DFT results

Formula & Symmetry & Case & Theory & Result & experimental value \\
\hline
BaAgCuSiSe4 & Cc & - & DFT (r2SCAN) & average volume per atom 26 Å3/atom & - \\
cubic Laves phase LaIr₂ & - & - & DFT (r2SCAN) & net magnetization 0.0 μB/atom & - \\
Rb2Cu2TiSe4 & P42/mcm & - & r2SCAN+rVV10 & bulk modulus B 35 GPa & - \\
TiPd₅Hg₂ & I4/mmm & - & DFT (r2SCAN) & shear elastic modulus 49 GPa; Young's modulus 133 GPa & - \\
InHfTaO₆ & P4₂nm & temperature: 300 & Boltzmann equation in r2SCAN & mean κ_lat at T = 300 K obtained by solving the phonon Boltzmann equation with r2SCAN force constants 12.40 W/m-K; r2SCAN phonon thermal conductivity κ_ph in the direction of poorest heat conduction at 300 K 12.2 W/m-K; ratio of maximum to minimum directional lattice thermal conductivity at 300 K from the Boltzmann transport equation with the r2SCAN functional 1.05; mean relative phonon linewidth at 300 K (BTE, r2SCAN) 1.82 %; fractional contribution of intermode tunnelling to κ_ph at T = 300 K from the phonon Boltzmann equation in r2SCAN 4.32 % & - \\
Sc₂BSe & P6₃/mmc & - & DFT-PBEsol & net magnetization 0.0 μB/atom & - \\
FeNiSi₄ & I4₁/amd & - & DFT (r2SCAN) & net magnetization 0.0 μB/atom & - \\
MgGa₆Al₅Nb₃O₂₄ & Cm & - & DFT (r2SCAN) & average volume per atom 11 Å3/atom & - \\
Zr₂TaB₆ & P6/mmm & - & DFT (r2SCAN) & mass per unit volume 8.02 g/cm^3; formation energy ΔE_cp relative to the most competing phases 9 meV atom⁻¹; cohesive energy (E_coh) 7.22 eV atom⁻¹; D(E_F) 0.19 per eV per atom & - \\
Sc4AsSe3 & P-3m1 & - & DFT-PBEsol & average volume per atom 20 Å3/atom & - \\
Rb₂PbZnS₄ & I-42m & - & DFT (r2SCAN) & average volume per atom 27 Å3/atom & - \\
chalcopyrite InGaP2 & I-42d & - & r2SCAN+rVV10 & mass per unit volume 4.53 g/cm^3; formation energy ΔE_cp relative to the most competing phases 10 meV atom⁻¹; cohesive energy (E_coh) 3.62 eV atom⁻¹ & - \\
ZrTiO₄ (zirconium titanate) & P2₁ & - & r2SCAN+rVV10 & average volume per atom 11 Å3/atom & - \\
Ca₄SbBr₅ & C2/m & - & r2SCAN+rVV10 & average volume per atom 33 Å3/atom & - \\
PbNb₂O₆ (lead metaniobate) & Pbcn & - & DFT (r2SCAN) & average volume per atom 14 Å3/atom & PbNb2O6 (R3m): volume = 13.62 Å³/atom (diffraction) \\
TlNi₃ScHf₃Te₈ & Pm & - & hybrid DFT (HSE06) & computed VBM–CBM gap 0.7 eV & - \\
Rb₂Ge₂O₃ & I2₁3 & - & r2SCAN+rVV10 & bulk modulus B 36 GPa & - \\
Cs₄PrDy₂BiSeS₇ & P3m1 & (01-11) face & DFT (r2SCAN) & surface formation energy 0.4 J/m² & - \\
Co₇ZnB₄ & Amm2 & (011) face & DFT (r2SCAN) & surface formation energy 2.7 J/m² & - \\
MgSn₂Sb₂ & Cmc2₁ & - & Eliashberg theory (on r2SCAN's linear response, with PBEsol's spin-orbit correction) & λ⟨ω²⟩ (r2SCAN, with any SOC correction) 46 meV²; logarithmic average phonon frequency ω_log 5.9 meV & - \\
ZnAl₂SnAs₄ & I-4 & temperature: 300, bands: hse06, carriers: electrons, doping: 19 & r2SCAN's bands fitted to HSE06's (with spin-orbit coupling) & E_g used (HSE06+SOC) 1.43 eV & - \\
Heusler Co₂TiSn & Fm-3m & double counting: fixed, bands: pbesol, kelvin: 600 & PBEsol+DMFT at 600 K with a fixed double counting & relative change in resistivity for a tenfold reduction in the assumed scattering rate 27 %; DMFT power factor in the paramagnetic state at 600 K 7.0 μW/(cm K²); κ_el (DMFT, PM phase, T = 600 K) 7.1 W/m-K & - \\
gamma-Y2Si2O7 & P21/c & (001) surface & DFT (r2SCAN) & surface formation energy 1.4 J/m² & - \\
HfTaFeCuSn₂ & Pmm2 & temperature: 300 & Boltzmann equation in PET-MAD, on a structure that the potential relaxed and DFT didn't & MLIP-BTE fraction of phonon thermal conductivity arising from intermode tunneling at 300 K 0.75 %; τ_4ph⁻¹/τ_tot⁻¹ for heat-carrying phonons at T = 300 K (machine-learned potential, Boltzmann equation) 4.0 %; phonon mean free path at which the normalized cumulative κ_L reaches 0.5 (BTE with an MLFF, T = 300 K) 54.9 nm; a-axis lattice thermal conductivity at 300 K (BTE, machine-learned potential) 11.20 W/m-K; MLIP-BTE κ_l ∥ b at 300 K 11.24 W/m-K; c-axis lattice thermal conductivity at 300 K from the Boltzmann transport equation with a machine-learned potential 7.87 W/m-K & - \\